TM predicts that Mg4CdS5 (R3m) has an average volume per atom of 22.9 A^3/atom.

MS-PBEl gives Mg$_2$HfZrN$_4$ (P2/m, #10) an average volume per atom of 11.4 A^3/atom.

DFT-PBEsol predicts that CsNO$_3$ (Pmmn, #59) (+1% biaxial strain in the (100) plane) has an average volume per atom of 17.5 A^3/atom. As measured, unstrained CsNO3 (P31) has a volume of 18.00 Å³/atom (diffraction).

DFT-PBEsol predicts that Ba$_4$SiGeS$_4$Se$_4$ (Pm, #6) has an average volume per atom of 27.9 A^3/atom.

DFT (LDA) predicts that Sr$_2$MgZr$_3$N$_6$ (C2/m, #12) has an average volume per atom of 13.1 A^3/atom.

HSEsol+SOC predicts that CuGaW$_2$O$_6$ (R3, #146) has an average volume per atom of 10.2 A^3/atom.

DFT-PBEsol predicts that ordered Mg$_{0.6}$Zn$_{0.4}$O (C2/m, #12) (+0.75% biaxial strain in the (010) plane) has an average volume per atom of 9.6 A^3/atom.

DFT-PBEsol predicts that CsCl-type MgO has an average volume per atom of 9.1 A^3/atom. As measured, MgO (Fm-3m) has a volume of 9.31 Å³/atom (296 K, diffraction).

DFT-r2SCAN gives ferroelectric LiTaO$_3$ (R3c, #161) (+1.5% uniaxial strain along [0001]) an average volume per atom of 10.6 A^3/atom. Measurements on unstrained LiTaO3 (R3c) find a volume of 10.57 Å³/atom (293 K, diffraction).

DFT-r2SCAN gives Al$_3$Ga$_2$P$_3$Se$_3$ (Pmm2, #25) an average volume per atom of 22.5 A^3/atom.

DFT-HSE06 gives TiTa$_3$V$_2$N$_6$ (R32, #155) an average volume per atom of 9.6 A^3/atom.

DFT-PBEsol gives MnAl$_5$ (P$\bar{6}$2m, #189) (+0.5% biaxial strain in the (0001) plane) an average volume per atom of 14.2 A^3/atom.

DFT-r2SCAN gives BaMg$_2$SeS$_2$ (Immm, #71) an average volume per atom of 24.2 A^3/atom.

optPBE-vdW gives Sn$_2$PtWS$_3$Se$_5$ (Pm, #6) an average volume per atom of 24.8 A^3/atom.

optB88-vdW gives ZrPt$_2$SSe$_5$ (P3m1, #156) an average volume per atom of 22.9 A^3/atom.

DFT-HSE06 predicts that WAlO4 (Cmmm) has an average volume per atom of 9.8 A^3/atom. As measured, WAlO4 (C2/m) has a volume of 9.78 Å³/atom (diffraction).